Computed values

GeSiC₂ in P3m1, No. 156 by DFT (LDA) → volume 10.9 Å³ per atom
SnZn₄SiO₈ in I4̄, No. 82, -0.5% equibiaxial strain in (110) by rigid-ion Morse (force field) → volume 12.3 Å³ per atom
ferroelectric orthorhombic HfO₂, +1% strain applied along the [100] axis by DFT-PBE → volume 11.3 Å³ per atom; vs measured: unstrained HfO2 (P21/c): volume = 11.53 Å³/atom (diffraction)
CoFeB in Pbcm, No. 57, +0.75% strain applied along the [001] axis by DFT-PBE → volume 8.9 Å³ per atom